Simulation summary

At the r²SCAN level, Mg2 Mn12 P7 (#174) (remark: metallic, and in good metals electrons carry most of the heat) shows a B/G of 1.44, a longitudinal wave speed c_L of 5.92 km/s, a sound velocity v_T (shear mode) of 3.55 km/s, a Debye sound velocity v_D of 3.93 km/s, a Debye temp. of 494 K and a theoretical minimum κ_L of 1.3 W/(m K).
At the r²SCAN level, MnFe2Zn6 (C2/m) (remark: metallic, and in good metals electrons carry most of the heat) shows a B/G of 2.90, a longitudinal wave speed c_L of 4.57 km/s, a sound velocity v_T (shear mode) of 2.22 km/s, a Debye sound velocity v_D of 2.50 km/s, a Debye temp. of 313 K and a theoretical minimum κ_L of 0.89 W/(m K).
According to r2SCAN+rVV10, InTe2 (C2/m) has a B/G of 2.23, a longitudinal wave speed c_L of 2.63 km/s, a sound velocity v_T (shear mode) of 1.40 km/s, a Debye sound velocity v_D of 1.56 km/s, a Debye temp. of 145 K and a theoretical minimum κ_L of 0.30 W/(m K).
According to r²SCAN, LaMg2SnSi (I4mm) (remark: metallic, and in good metals electrons carry most of the heat) has a B/G of 1.90, a longitudinal wave speed c_L of 4.72 km/s, a sound velocity v_T (shear mode) of 2.63 km/s, a Debye sound velocity v_D of 2.93 km/s, a Debye temp. of 301 K and a theoretical minimum κ_L of 0.66 W/(m K).
According to r²SCAN, ScIrZn (Cmcm) (remark: metallic, and in good metals electrons carry most of the heat) has a B/G of 2.62, a longitudinal wave speed c_L of 4.64 km/s, a sound velocity v_T (shear mode) of 2.33 km/s, a Debye sound velocity v_D of 2.62 km/s, a Debye temp. of 305 K and a theoretical minimum κ_L of 0.79 W/(m K).
According to r²SCAN, Ba3SrAl8 (R3m) (remark: metallic, and in good metals electrons carry most of the heat) has a B/G of 1.31, a longitudinal wave speed c_L of 4.83 km/s, a sound velocity v_T (shear mode) of 2.97 km/s, a Debye sound velocity v_D of 3.28 km/s, a Debye temp. of 333 K and a theoretical minimum κ_L of 0.70 W/(m K).
At the r²SCAN level, Rb2K2IrO4 (C2/m) shows a B/G of 1.73, a longitudinal wave speed c_L of 3.38 km/s, a sound velocity v_T (shear mode) of 1.93 km/s, a Debye sound velocity v_D of 2.14 km/s, a Debye temp. of 235 K and a theoretical minimum κ_L of 0.55 W/(m K).
In the lab, NiF2 (P42/mnm) shows a longitudinal speed of sound of 6.147 km/s (rutile, 300 K, isotropic Hill average from single-crystal elastic constants, ultrasonic pulse), a transverse speed of sound of 3.088 km/s (rutile, 300 K, isotropic Hill average from single-crystal elastic constants, ultrasonic pulse) and a Debye temperature of 459 K (single crystal, from elastic constants). According to r2SCAN+U, rutile NiF2 (#136) has a B/G of 2.88, a longitudinal wave speed c_L of 6.17 km/s, a sound velocity v_T (shear mode) of 3.01 km/s, a Debye sound velocity v_D of 3.38 km/s, a Debye temp. of 450 K and a theoretical minimum κ_L of 1.4 W/(m K).
According to r²SCAN, Li8PbO6 (R-3) has a B/G of 1.62, a longitudinal wave speed c_L of 6.18 km/s, a sound velocity v_T (shear mode) of 3.60 km/s, a Debye sound velocity v_D of 3.99 km/s, a Debye temp. of 568 K and a theoretical minimum κ_L of 1.7 W/(m K).
At the r²SCAN level, NiCu5Au4 (P4/mmm) (remark: metallic, and in good metals electrons carry most of the heat) shows a B/G of 4.36, a longitudinal wave speed c_L of 3.91 km/s, a sound velocity v_T (shear mode) of 1.64 km/s, a Debye sound velocity v_D of 1.85 km/s, a Debye temp. of 230 K and a theoretical minimum κ_L of 0.70 W/(m K).
At the r2SCAN+rVV10 level, K2PdP2S6 (Pnma) shows a B/G of 1.83, a longitudinal wave speed c_L of 3.33 km/s, a sound velocity v_T (shear mode) of 1.87 km/s, a Debye sound velocity v_D of 2.08 km/s, a Debye temp. of 213 K and a theoretical minimum κ_L of 0.46 W/(m K).
According to r²SCAN, Al1 Ba2 Sn2 (#72) (remark: metallic, and in good metals electrons carry most of the heat) has a B/G of 2.00, a longitudinal wave speed c_L of 3.25 km/s, a sound velocity v_T (shear mode) of 1.78 km/s, a Debye sound velocity v_D of 1.98 km/s, a Debye temp. of 176 K and a theoretical minimum κ_L of 0.34 W/(m K).
According to r²SCAN, O4 Te1 Zn1 (#30) has a B/G of 2.05, a longitudinal wave speed c_L of 6.45 km/s, a sound velocity v_T (shear mode) of 3.51 km/s, a Debye sound velocity v_D of 3.91 km/s, a Debye temp. of 523 K and a theoretical minimum κ_L of 1.5 W/(m K).
According to r2SCAN+rVV10, F1 Ga1 S1 (#156) has a B/G of 1.85, a longitudinal wave speed c_L of 4.39 km/s, a sound velocity v_T (shear mode) of 2.46 km/s, a Debye sound velocity v_D of 2.74 km/s, a Debye temp. of 305 K and a theoretical minimum κ_L of 0.73 W/(m K).
According to r²SCAN, BaFeNiAs2 (I-4m2) (remark: metallic, and in good metals electrons carry most of the heat) has a B/G of 1.97, a longitudinal wave speed c_L of 4.16 km/s, a sound velocity v_T (shear mode) of 2.29 km/s, a Debye sound velocity v_D of 2.55 km/s, a Debye temp. of 277 K and a theoretical minimum κ_L of 0.65 W/(m K).
At the r²SCAN level, Mg1 Ni1 Sn2 (#63) (remark: metallic, and in good metals electrons carry most of the heat) shows a B/G of 3.84, a longitudinal wave speed c_L of 3.93 km/s, a sound velocity v_T (shear mode) of 1.73 km/s, a Debye sound velocity v_D of 1.95 km/s, a Debye temp. of 215 K and a theoretical minimum κ_L of 0.56 W/(m K).
At the r²SCAN level, TaZn3Ga3 (R-3m) (remark: metallic, and in good metals electrons carry most of the heat) shows a B/G of 1.63, a longitudinal wave speed c_L of 4.89 km/s, a sound velocity v_T (shear mode) of 2.84 km/s, a Debye sound velocity v_D of 3.15 km/s, a Debye temp. of 368 K and a theoretical minimum κ_L of 0.90 W/(m K).
According to r2SCAN+U, SrCr2F6 (C2/m) has a B/G of 3.22, a longitudinal wave speed c_L of 4.61 km/s, a sound velocity v_T (shear mode) of 2.16 km/s, a Debye sound velocity v_D of 2.43 km/s, a Debye temp. of 291 K and a theoretical minimum κ_L of 0.80 W/(m K).
At the r²SCAN level, As2 Hf1 Pd7 (#139) (remark: metallic, and in good metals electrons carry most of the heat) shows a B/G of 3.75, a longitudinal wave speed c_L of 4.50 km/s, a sound velocity v_T (shear mode) of 2.00 km/s, a Debye sound velocity v_D of 2.25 km/s, a Debye temp. of 264 K and a theoretical minimum κ_L of 0.73 W/(m K).
According to r²SCAN, La1 Ni4 Pt1 (#65) (remark: metallic, and in good metals electrons carry most of the heat) has a B/G of 2.30, a longitudinal wave speed c_L of 4.85 km/s, a sound velocity v_T (shear mode) of 2.55 km/s, a Debye sound velocity v_D of 2.85 km/s, a Debye temp. of 345 K and a theoretical minimum κ_L of 0.91 W/(m K).
At the r2SCAN+rVV10 level, S1 Se2 Y4 (#166) (remark: metallic, and in good metals electrons carry most of the heat) shows a B/G of 1.76, a longitudinal wave speed c_L of 5.03 km/s, a sound velocity v_T (shear mode) of 2.86 km/s, a Debye sound velocity v_D of 3.18 km/s, a Debye temp. of 325 K and a theoretical minimum κ_L of 0.71 W/(m K).
According to r²SCAN, SrZn2Ga2 (I4/mmm) (remark: metallic, and in good metals electrons carry most of the heat) has a B/G of 1.65, a longitudinal wave speed c_L of 4.23 km/s, a sound velocity v_T (shear mode) of 2.45 km/s, a Debye sound velocity v_D of 2.72 km/s, a Debye temp. of 297 K and a theoretical minimum κ_L of 0.68 W/(m K).
According to r2SCAN+rVV10, As1 Ca3 P2 (#189) has a B/G of 1.60, a longitudinal wave speed c_L of 5.94 km/s, a sound velocity v_T (shear mode) of 3.47 km/s, a Debye sound velocity v_D of 3.85 km/s, a Debye temp. of 394 K and a theoretical minimum κ_L of 0.85 W/(m K).
At the r²SCAN level, Mn2 Pd8 S1 (#123) (remark: metallic, and in good metals electrons carry most of the heat) shows a B/G of 3.21, a longitudinal wave speed c_L of 4.75 km/s, a sound velocity v_T (shear mode) of 2.23 km/s, a Debye sound velocity v_D of 2.51 km/s, a Debye temp. of 303 K and a theoretical minimum κ_L of 0.84 W/(m K).